MgTe (No. 181) by r2SCAN+rVV10 → formation energy per atom -0.94 eV/atom [experiment: MgTe (phase not stated): formation enthalpy -50 kcal/mol (298 K)]
AlNb3O6 (No. 1) by r²SCAN → formation energy per atom -2.66 eV/atom
MgV2Se4 (No. 12) by r2SCAN+rVV10 → formation energy per atom -1.10 eV/atom
MnAuGe (F-43m) by r²SCAN → formation energy per atom -0.15 eV/atom
W3O8 (P2/c) by r2SCAN+U → formation energy per atom -2.07 eV/atom [experiment: W3O8 (monoclinic): formation enthalpy -2274 kJ/mol (298 K)]
BiSb2Se5 (No. 13) by r2SCAN+rVV10 → formation energy per atom -0.29 eV/atom
PbFe4O7 (P21/m) by HSE06 → formation energy per atom -1.61 eV/atom
NbVO4F2 (P3) by r2SCAN+rVV10 → formation energy per atom -2.87 eV/atom
Ni2WO6 (No. 2) by r2SCAN+U → formation energy per atom -1.49 eV/atom
WO2 (No. 60) by r2SCAN+U → formation energy per atom -1.96 eV/atom [experiment: WO2 (P21/c): formation enthalpy -589.9 kJ/mol]
NaIn2Bi (No. 123) by r²SCAN → formation energy per atom -0.17 eV/atom
BaTi3O7 (No. 166) by r2SCAN+U → formation energy per atom -3.30 eV/atom
YNb3C3 (No. 8) by r²SCAN → formation energy per atom -0.61 eV/atom
LaRuBeZn (No. 51) by r2SCAN+rVV10 → formation energy per atom -0.25 eV/atom
WRe3C2 (P-6m2) by r²SCAN → formation energy per atom -0.09 eV/atom
YBiCoS5 (No. 1) by r2SCAN+rVV10 → formation energy per atom -1.04 eV/atom
CdNiRhO4 (No. 74) by r2SCAN+U → formation energy per atom -1.17 eV/atom
ordered Bi2Te0.5S2.5 (No. 11) by r2SCAN+rVV10 → formation energy per atom -0.41 eV/atom
Ca2LaMn2FeO9 (No. 165) by r2SCAN+U → formation energy per atom -2.66 eV/atom
Y5C (No. 12) by r²SCAN → formation energy per atom -0.15 eV/atom
NaV(SO4)F2 (No. 14) by r2SCAN+U → formation energy per atom -2.33 eV/atom
TiWS4 (P2) by r2SCAN+rVV10 → formation energy per atom -1.17 eV/atom
CoGaB (No. 15) by r²SCAN → formation energy per atom -0.04 eV/atom
CaB2H8 (Fddd) by r²SCAN → formation energy per atom -0.10 eV/atom